Simulation summary

## CaCN2 (R-3m)
r²SCAN+rVV10 results
D_calc: 2.33 g/cm³
energy relative to competing phases: -451 meV atom⁻¹
energy of cohesion: 5.94 eV/atom
experimental value: density = 2.29 g/cm³ (given as specific gravity)

## LiTaRe4 (F-43m)
a learned potential, on a structure that the potential relaxed and DFT didn't results
MLIP-relaxed volume (no DFT relaxation): 16.02 Å³/atom
E_f (MLIP energy and geometry, not DFT-relaxed): 0.193 eV/atom
MLIP energy above competing phases (MLIP-relaxed structure, no DFT relaxation): 348 meV atom⁻¹

## siliceous ferrierite (silicon(IV) oxide) (Immm)
HSE06, on the structure from r²SCAN results
electronic contribution to the relative permittivity at the HSE06 level: 1.86
experimental value: SiO2 (amorphous): electronic permittivity = 2.15 (high-frequency dielectric constant)

## cubic barium zirconium oxide
DD-r²SCANH with spin-orbit coupling results
calculated energy band gap: 5.6 eV
experimental value: band gap = 5.02 eV (powder, diffuse reflectance)

## Zn2Ge3O8 (P4_332)
r2SCAN results
r²SCAN fraction of the positive part of CTE(300 K) compensated by modes with γi < 0: 2 %
mean linear thermal expansion coefficient at room temperature within the full quasi-harmonic approximation (r2SCAN): 5.4 ppm/K

## B1 argentous fluoride
HSE06 with spin-orbit coupling where it matters, at 300 K results
valence-band DOS effective mass md* from HSE06: 16.39 m_e

## Tl2In2P2O12S (P2_12_12_1)
HSE06 results
calculated smallest valence-to-conduction band separation at the same k-point: 5.75 eV
D_calc: 5.63 g/cm³
energy relative to competing phases: -2 meV atom⁻¹

## MoZr2N2 (I4/mmm)
PBEsol results
net spin moment: 0.0 Bohr magnetons per atom